Q: What does DFT (PBEsol) give for the rhombohedral ordered Mg$_{0.5}$Zn$_{0.5}$Te (11$\bar{2}$0) surface [R3m] (slab thickness = 4.4 Å)?
A: The specific surface energy is 0.3 J/m².

Q: What does revPBE give for the orthorhombic BaScO$_{2}$I (100) surface [Cmcm] (slab thickness = 9.1 Å) (remark: doubtful: it includes the strain energy of another functional's geometry)?
A: The specific surface energy is 1.1 J/m².

Q: What does SevenNet-l3i5 (machine-learned potential) give for a neutral O interstitial in LaYH6O6 [P-6] (28-atom cell, from the pure elements)?
A: The E$_{f}$ is 0.6 eV.

Task: estimate the DFT (PBEsol) result for trigonal GeSi$_{4}$C [P3m1] (-2% biaxial strain in the (0001) plane, indexed on the ordered cell).
Answer: lattice parameter along the a axis 3.540 Å and unit-cell parameter c 9.152 Å

Q: What does PET-OMat-S (machine-learned potential) give for LuSi2 [P6/mmm]?
A: The volume is 18 A^3/atom.
As measured, LuSi2 (P6/mmm) has a volume of 16.44 Å³/atom (diffraction).

Task: estimate the DFT-LDA result for WMoS2Se2 [P-6m2] (remark: doubtful: it includes the strain energy of another functional's geometry).
Answer: formation enthalpy -0.8 eV/atom

Q: What does DFT (PBEsol) give for the tetragonal ordered AlP$_{0.4}$As$_{0.6}$ (100) surface [I$\bar{4}$m2] (slab thickness = 7.9 Å) (remark: doubtful: a label or description may not fit the structure that was computed)?
A: The theoretical electronic band gap is 1.1 eV.

Task: estimate the HSE06@PBE result for alpha-Bi$_{2}$Se$_{3}$.
Answer: theoretical electronic band gap 0.5 eV
In experiments on Bi2Se3 (R-3m), the band gap is 0.27 eV (tetradymite, 298 K).